## ordered InP0.5Sb0.5 (Cm)
HISS results
calculated smallest direct gap: 0.890 eV
hole mass (harmonic mean over directions): 0.132 m_e

## BiAlSb2S6 (R3m)
DD-r²SCANH results
calculated smallest direct gap: 1.299 eV

## anatase HfO2
r²SCAN0 results
calculated smallest direct gap: 7.583 eV
lab value: HfO2 (monoclinic, P21/c): smallest direct gap 5.61 eV (powder, 300 K, diffuse reflectance)

## Pb4SSe2Te (P2/m), -1.6% biaxial strain in the (001) plane
HSE06 results
calculated smallest direct gap: 0.511 eV

## CdAlSbSe (R3m), -3% (0001) biaxial strain, out-of-plane dimension fixed
MS2 results
calculated smallest direct gap: 0.965 eV

## HfIrAs (F-43m), constrained to the TiIrAs lattice
HSE06 results
calculated smallest direct gap: 1.092 eV

## ordered Ga0.2Al0.8Sb (Imm2)
DD-r²SCANH results
calculated smallest direct gap: 1.914 eV
lab value: Ga0.2Al0.8Sb (alloy, F-43m): band gap 1.49 eV (300 K, cast ingot, p-type 8.6e17 to 2.8e18 cm-3, optical)

## CaAl2S4 (I422)
HSE06 results
calculated smallest direct gap: 4.829 eV
lab value: CaAl2S4 (Fddd): band gap 4.63 eV (single crystal, 300 K, optical energy gap)

## Li2BeSnSe4 (I-4)
HSE06 results
calculated smallest direct gap: 2.842 eV

## HfZrPtS6 (P3m1), +1.5% isotropic strain within the (0001) plane
HSE06+D3(BJ) results
calculated smallest direct gap: 1.730 eV
energy relative to the unstrained cell: 5.650 meV/atom
mean in-plane stress, positive in tension: 2.964 GPa

## BaS3 (P-421m)
HSE06 results
calculated smallest direct gap: 2.487 eV
lab value: BaS3 (P-421m): optical gap 2.6 eV (give or take 0.1, at room temperature, from a Tauc plot of transmittance, on a polycrystalline film)

## In3Al3P5As (Cm)
HSE06 results
calculated smallest direct gap: 2.245 eV

## PbCd5Se6 (C2/m), constrained to the PbSn5Se6 lattice
r²SCAN results
remark: doubtful: a control may not isolate what it is meant to, or may not be quite as described
calculated smallest direct gap: 1.424 eV

## Ca3PCl3 (Pm), on the lattice of Cd3PCl3
RS-DDH results
calculated smallest direct gap: 3.626 eV

## AgHg2BSe4 (I-4), +1.6% isotropic strain within the (001) plane
mBJ results
calculated smallest direct gap: 0.546 eV

## Hg2AgAlS4 (I-42m)
GGA-PBEsol results
calculated smallest direct gap: 0.495 eV

## KHF2 (R-3m)
SCAN+rVV10 results
calculated smallest direct gap: 7.418 eV

## ordered Sr0.5Ca0.5Te (R-3m)
HSE06 results
calculated smallest direct gap: 3.385 eV

## Ag2Mg2In2TeSe5 (P1)
HISS+SOC results
calculated smallest direct gap: 1.589 eV

## LuSbI6 (C2), +1% biaxial strain in the (001) plane
RS-DDH results
calculated smallest direct gap: 3.600 eV

## Li2CdSiTe4 (I-42m)
r²SCANh results
calculated smallest direct gap: 2.195 eV

## GaAlN2 (P3m1), -1.2% biaxial strain in the (10-10) plane
HSE06 results
calculated smallest direct gap: 4.330 eV

## Sn3GeO8 (Pmmm)
WC results
calculated smallest direct gap: 0.842 eV

## Mg2Pb4S5Se (Pmm2)
optB88-vdW+U results
calculated smallest direct gap: 1.002 eV